1. Cd₄Zn₂Se₃STe₂ (space group C2): PBEsol+D3(BJ) computed min. direct gap 0.381 eV
2. rutile ZnF2 (space group P42/mnm): WC computed min. direct gap 3.478 eV [measured: band gap 7.0 eV]
3. KGaSe₂ (space group C2/c), (001) plane strained biaxially by +1.6%: r2SCANh computed min. direct gap 3.530 eV
4. Cd₃PbSTe₃ (space group P3m1): HISS+SOC computed min. direct gap 1.038 eV, m_h* (harmonic average over directions) 0.323 m_0
5. MgCd₂Se₂Te (space group Cm), cell parameters taken from MgZn₂Se₂Te: PBEsol computed min. direct gap 1.279 eV
6. LiCNS (space group R3m): B1WC computed min. direct gap 6.078 eV
7. NaNO₃ (space group Pmmn): HSE06 computed min. direct gap 5.246 eV
8. Mg2ZnO3 (space group P4/nmm): HSE06 computed min. direct gap 4.938 eV
9. BiSI (space group P2₁/m): optB88-vdW computed min. direct gap 1.654 eV [measured: BiSI (Pnma): smallest direct gap 1.63 eV (room-temperature photoluminescence peak)]
10. Pb₅SnS₅Se (space group P3m1): LDA (remark: doubtful: the gap is so narrow that the bands may be crossed or inverted) computed min. direct gap 0.063 eV
11. Ag₂HgGeSSe₃ (space group Cm): HSE12s computed min. direct gap 0.876 eV
12. CsRb₂InBr₄ (space group P2/m), +3.6% [010] uniaxial strain, lateral dimensions fixed: DD-r2SCANH computed min. direct gap 5.570 eV
13. ordered Sr₀.₅Ca₀.₅TiN₂ (space group P4mm): HSE06 computed min. direct gap 1.903 eV
14. HgTe (space group F4̄3m), P = 6 GPa: HSE06 computed min. direct gap 0.288 eV [measured: HgTe (zincblende, F-43m) at ambient pressure: band gap 0.0 eV (298 K, zero-gap, direct)]
15. Hf₃SnO₈ (space group P4̄3m): LDA computed min. direct gap 4.217 eV
16. ordered CdS₀.₂₅Se₀.₅Te₀.₂₅ (space group P4̄m2), P = 6 GPa: r2SCAN computed min. direct gap 1.195 eV
17. RbIBr₂ (space group R3̄m), cell parameters taken from CsIBr₂: PBEsol computed min. direct gap 2.105 eV
18. Rb₂SrO₂ (space group P3̄m1): PBEsol+D3 (remark: doubtful: it relaxed to a cell whose proportions differ from the given one's by over 8%) computed min. direct gap 1.188 eV
19. ordered Lu₂S₂Te₀.₅Se₀.₅ (space group C2/m): HISS+SOC computed min. direct gap 3.168 eV
20. O3-NaCoO₂, (0001) plane strained biaxially by -2%: PBEsol (remark: doubtful) computed min. direct gap 1.061 eV
21. ordered Mg₀.₇₅Cd₀.₂₅S (space group P4̄3m), ε_[001] = -1.5%, uniaxial: HSEsol computed min. direct gap 3.696 eV, strain energy per atom 0.498 meV atom⁻¹, longitudinal stress in uniaxial tension (+) or compression (−) -0.428 GPa
22. InGa₃Al₂As₆ (space group Pmm2): HSE12 computed min. direct gap 1.690 eV
23. Ba₅Ta₄O₁₅ (space group P3̄m1), (0001) plane strained biaxially by +1%: HSEsol computed min. direct gap 4.399 eV
24. YAgTe₂ (space group P3̄m1): HSE06 computed min. direct gap 1.893 eV, m_h* (harmonic average over directions) 0.248 m_0, isotropic shear modulus μ (Hill approximation) 17.96 GPa, Young's modulus E in the Hill approximation 47.98 GPa, elastic modulus C11 79.65 GPa, elastic modulus C12 35.17 GPa
25. Na₃TaSe₃S (space group Cm): r2SCAN+D3(BJ) computed min. direct gap 2.929 eV
26. ordered CaS₀.₅Se₀.₅ (space group P4/mmm): r2SCAN0 computed min. direct gap 4.199 eV
27. Rb₂CaMgAs₂ (space group P4̄m2), cell parameters taken from K₂CaMgAs₂: N12 computed min. direct gap 1.343 eV
28. KSbS₂ (space group C2/c), ε_[010] = -0.75%, uniaxial: PBEsol computed min. direct gap 1.460 eV [measured: unstrained KSbS2 (C2/c): band gap 1.67 eV (polycrystal, 300 K, database entry flagged as not calculated)]
29. B3As2Sb (space group I-4m2), -2% biaxial strain in the (001) plane: PBEsol computed min. direct gap 0.937 eV
30. MgYScHfO₆ (space group R3), (0001) plane strained biaxially by -3.6%: r2SCAN computed min. direct gap 5.196 eV
31. ordered Mg₀.₅Zn₀.₅O (space group R3m): ωB97X computed min. direct gap 8.369 eV [measured: Mg0.5Zn0.5O (alloy, P63mc): band gap 4.5 eV (film)]
32. ordered NaCd₀.₅Zn₁.₅Al₀.₅Ga₀.₅Se₄ (space group P1): HSE06 computed min. direct gap 2.490 eV, m_h* (harmonic average over directions) 0.505 m_0